{"compound": "SnSe", "space_group": "P21/m", "system": "sheet, 4 layers", "method": "HISS", "remark": "doubtful: the cells may differ in a second way, such as a distortion that only some of them made, so their differences needn't come from the stated change", "conduction band minimum below the vacuum level [eV]": 3.47, "measured": "SnSe (orthorhombic (GeS-type, Pnma)): electron affinity 4.03 eV ((100) face, photoemission plus optical absorption)"}
{"compound": "TaNi2Ga(110) surface", "space_group": "Fm-3m", "system": "10.4 Å film", "method": "DFT (PBEsol)", "DOS within ~0.2 eV of EF [states/eV per atom]": 0.688}
{"compound": "Ti2TaSb", "space_group": "P4/mmm", "system": "(110) surface, 7.3 Å film", "method": "SevenNet-0 (machine-learned potential)", "E_surf [J m-2]": 1.23}
{"compound": "Co8Cu", "space_group": "I4/mmm", "method": "DFT (PBEsol)", "magnetic moment [μB/atom]": 1.41}
{"compound": "Ba2Ir3O8", "space_group": "C2/m", "method": "hybrid DFT (HSE06)", "calculated electronic band gap [eV]": 0.00}
{"compound": "Ti4NbW3Cu4", "space_group": "I4mm", "method": "DFT (PBEsol)", "formation energy per atom [eV per atom]": -0.12}
{"compound": "TaMoS2Se2", "system": "P substituting for S (next to 2 Mo and 1 Ta) in a sheet, 1 in 12", "method": "DFT (r2SCAN)", "energy of substitution [eV]": 1.70}
{"compound": "Ca4Cu", "space_group": "Pm-3m", "method": "r²SCAN+SOC", "remark": "doubtful", "DOS within ~0.4 eV of EF [states/eV per atom]": 0.979}